Calculations on tetragonal scheelite BiVO4 with B3LYP yield a calculated smallest valence-to-conduction band separation at the same k-point of 3.88 eV.
Calculations on rock salt EuS with r2SCAN meta-GGA yield a spin magnetic moment of Eu of 6.73 μ_B.
With r2SCAN0, we obtain for NaInO2 (sodium indium oxide) [R-3m] a heat of formation of -1.88 eV/atom.
With vdW-DF3-opt2, we obtain for chalcopyrite CuAlS2 a V/N of 18.4 Å3/atom. As measured, it has a volume of 18.38 Å³/atom (diffraction).
Calculations on wurtz-stannite Li2CdGeS4 with DFT-LDA yield a V/N of 20.0 Å3/atom. When Li2CdGeS4 (Pmn21) is measured, the volume is 21.10 Å³/atom (296 K, diffraction).
Calculations on Cd2SnO4 (cadmium tin oxide) [Pbam] with r2SCAN+D4 yield a V/N of 12.6 Å3/atom. As measured, it has a volume of 12.51 Å³/atom (diffraction).
Calculations on Cs2CuCl4 (cesium copper chloride) [Pnma] with r2SCAN+D3 yield a heat of formation of -1.70 eV/atom.
With vdW-DF2, we obtain for γ-WO3 (remark: it relaxed far from the starting structure) a V/N of 14.3 Å3/atom. Experimentally, WO3 (P21/c) has a volume of 13.24 Å³/atom (diffraction).
Calculations on zhangpeishanite (BaClF) with PBE0 yield a θD of 241 K.
Calculations on B2 IrAl [Pm-3m] with optB86b-vdW yield a heat of formation of -0.93 eV/atom. When it is measured, the formation enthalpy is -185.5 kJ/mol (powder, direct synthesis calorimetry).
With r2SCAN0, we obtain for berthierite (FeSb2S4) [Pnma] a V/N of 23.0 Å3/atom. Experiment gives it a volume of 21.65 Å³/atom (diffraction).
With vdW-DF3-opt2, we obtain for EuIrGe3 [I4mm] a V/N of 19.7 Å3/atom.
With BEEF-vdW, we obtain for GdFe3(BO3)4 [R32] a lattice parameter along the a axis of 9.669 Å and a unit-cell edge length c of 7.731 Å. When GdFe3(BO3)4 (R32) is measured, a = 9.52, c = 7.544 Å (297 K, diffraction).
Calculations on tetragonal CsO2 [I4/mmm] with DFT (PBE) yield a heat of formation of -0.87 eV/atom. Experimentally, CsO2 (I4/mmm) has a formation enthalpy of -70.5 kcal/mol (298 K).
Calculations on Cs2HgSn3Se8 (cesium mercury tin selenide) [P212121] with DFT (PBEsol) yield a heat of formation of -0.58 eV/atom.
With DFT (PBEsol), we obtain for rock salt BaS (remark: of the electrons alone, at long wavelengths) a refractive index n of 2.23 and a n_max − n_min of 0.000. In the lab, BaS (Fm-3m) shows a refractive index of 2.155 (at 589 nm).
With vdW-DF2, we obtain for Na3MoO4Cl [P4/nmm] a heat of formation of -2.35 eV/atom.
With optB86b-vdW, we obtain for beta-MnB a lattice parameter along the a axis of 5.421 Å, a b lattice parameter of 2.973 Å and a unit-cell edge length c of 4.098 Å. As measured, it has a = 5.56, b = 2.977, c = 4.145 Å (diffraction, on the paper's own axes).
Calculations on 1T-PdTe2 with vdW-DF2 yield a V/N of 29.0 Å3/atom. In the lab, it shows a volume of 23.90 Å³/atom (113 K, diffraction).
With r2SCAN+rVV10 with independent particles and HSE06's gap, where absorption reaches 1 per μm, we obtain for ZnSnSb2 [I-42d] (on the r2SCAN+rVV10 structure) a calculated optical band gap energy of 0.66 eV. Experimentally, it has a band gap of 0.4 eV (chalcopyrite, 298 K).
With r2SCANh, we obtain for monoclinic SrCrO4 a calculated energy band gap of 4.05 eV. Measurements on it find a band gap of 2.45 eV (monazite-type, optical absorption).
Calculations on intermetallic Nb5Ga3 [I4/mcm] with optB88-vdW yield a lattice parameter along the a axis of 10.345 Å and a unit-cell edge length c of 5.077 Å. Measurements on it find a = 10.301, c = 5.06 Å (diffraction structure refinement).
Calculations on URu2Si2 [I4/mmm] with r2SCAN meta-GGA yield a crystal cohesive energy of 6.31 eV/atom.
Calculations on orthorhombic SrHfO3 [Pnma] (using the r²SCAN-relaxed structure) with G0W0@HSE06 yield a calculated smallest valence-to-conduction band separation at the same k-point of 6.99 eV. Experimentally, SrHfO3 (Pnma) has a band gap of 6.1 eV (film, spectroscopic ellipsometry).
Calculations on C15 TaCo2 [Fd-3m] with optB88-vdW yield a magnetization M of 0.19 μB/atom.
Calculations on tetragonal Mn2B with vdW-DF-cx yield a heat of formation of -0.47 eV/atom. Experiment gives it a formation enthalpy of -91.6 kJ/mol (tetragonal, 298 K).
With HSE06+D3, we obtain for Cu3CdTi4O12 [Im-3] a V/N of 9.8 Å3/atom. Experiment gives Cu3CdTi4O12 (Im-3) a volume of 10.09 Å³/atom (diffraction).
Calculations on delafossite PdCrO2 with rVV10 yield a V/N of 11.6 Å3/atom.
With DFT (PBE), we obtain for PbCrO4 [P21/c] a lattice parameter along the a axis of 6.914 Å, a b lattice parameter of 7.640 Å, a unit-cell edge length c of 8.833 Å and a lattice parameter β of 126.58 °. Experiment gives it b = 7.41, c = 6.779 Å (monazite-type monoclinic, 300 K, P21/n setting, powder XRD, on the paper's own axes).
With B3LYP, we obtain for Cd3As2 [I41/acd] a V/N of 28.0 Å3/atom. Measurements on Cd3As2 (I41/acd) find a volume of 25.36 Å³/atom (100 K, diffraction).
With r2SCAN meta-GGA, we obtain for ZrI3 [Pmmn] a heat of formation of -1.14 eV/atom. In experiments on ZrI3 (phase not stated), the formation enthalpy is -397.48 kJ/mol (298 K).
Calculations on ReB4 (rhenium boride) [P63/mmc] with optB88-vdW yield a V/N of 8.1 Å3/atom.